First-principles data

With WC, we obtain for MgLi2GeSe2S2 (C2) a heat of formation of -0.97 eV/atom. Calculations on zincblende AlAs with PET-OMat-S (machine-learned potential) yield an isotropic average of the lattice thermal conductivity tensor at 300 K of 72.50 W/mK and an average κL at 300 K (isotopically pure) of 72.50 W/mK. In the lab, AlAs (F-43m) shows a thermal conductivity of 84 W/(m K) (bulk, approximate value). Calculations on 3R-InSe (uniaxially strained by -1.5% along [1-100]) with rev-vdW-DF2 yield a calculated direct band gap of 0.247 eV. Experimentally, unstrained InSe (rhombohedral, R3m) has a smallest direct gap of 1.35 eV. With AM05+U, we obtain for NbTiSc2O7 (Cm) (remark: doubtful: a missing or small moment may come from starting with too little spin, or none) a DOS near EF (about ±0.4 eV) of 0.297 states/eV per atom. Calculations on cubic perovskite SrSiO3 with PBEsol yield a heat of formation of -2.91 eV/atom. Experiment gives SrSiO3 (C2/c) a formation enthalpy of -1633.9 kJ/mol (298 K). With HSE06, we obtain for Au2InSb (Pmmm) a calculated energy gap of 0.00 eV. With LDA, we obtain for orthorhombic GeS (uniaxially strained by -0.8% along [001]) (remark: doubtful: it relaxed to a cell whose proportions differ from the given one's by over 8%) an E(ε) − E(0) of 0.138 meV/atom and a uniaxial normal stress (compression negative) of -0.285 GPa. Calculations on rocksalt AgCl with PBEsol (remark: without LO-TO splitting) yield a highest phonon wavenumber at q = 0 (without LO–TO splitting) of 116 cm-1. In the lab, AgCl (Fm-3m) shows a highest zone-centre phonon of 105 cm⁻¹ (290 K, far-infrared reflection). Calculations on Nb4Cu (Fmmm) with vdW-DF2 yield a volume of 18.1 Å3/atom. With PBEsol, we obtain for TiV3O6 (R3) a net magnetization of 0.34 Bohr magnetons per atom. Calculations on CdAuNiSr (R3m) ((11-20) biaxial strain, ε = +3%) with r2SCAN (remark: without LO-TO splitting) yield a highest phonon wavenumber at q = 0 (without LO–TO splitting) of 196 cm-1. With DD-RSH-CAM, we obtain for wurtzite BAs (under 12 GPa) a calculated direct band gap of 3.390 eV. Experiment gives BAs (F-43m) at ambient pressure a smallest direct gap of 4.12 eV (298 K, ellipsometry). Calculations on InMn2AgTe4 (I-42m) with LDA yield a volume of 30.3 Å3/atom. Calculations on NiCo2RuSi8 (P4/mmm) with PET-OMat-S (machine-learned potential) yield a bulk modulus of 162 GPa. With optB86b-vdW, we obtain for NbCoNiAl (F-43m) (at 6 GPa) a volume of 12.7 Å3/atom. Calculations on PbK2SSe (P2_1/m) with r2SCAN yield a static dielectric constant κ of 9.3. With r2SCAN, we obtain for BiNa2KBr6 (R3) a minimum optical phonon frequency ω_min at the Γ point (imaginary modes negative) of 43.12 cm-1. Calculations on antifluorite Li2S (Fm-3m) with PBEsol yield a calculated energy gap of 3.21 eV. Calculations on Hg2PbMgS4 (I-42m) with HISS yield a bulk modulus of 56 GPa. Calculations on Mg2AsP7 (P1) with r2SCAN yield an effective mass of electrons of 0.42 m0. With HSE06, we obtain for TiHf2N (Immm) a volume of 16.2 Å3/atom. Calculations on InVF3 (Pm-3m) ((111) biaxial strain, ε = -1%) with HSE06 yield a calculated energy gap of 2.30 eV. With G0W0+BSE, we obtain for CsH2I (Pmmn) ((001) biaxial strain, ε = +2.4%) a binding energy of the lowest zero-momentum exciton of 1.223 eV, an energy of the lowest optically active exciton of 5.298 eV and an index of refraction at 589 nm (excitons included) of 1.776. Calculations on Ag5Sr (F-43m) (under 1 GPa) with HISS (remark: without LO-TO splitting) yield a highest phonon wavenumber at q = 0 (without LO–TO splitting) of 210 cm-1.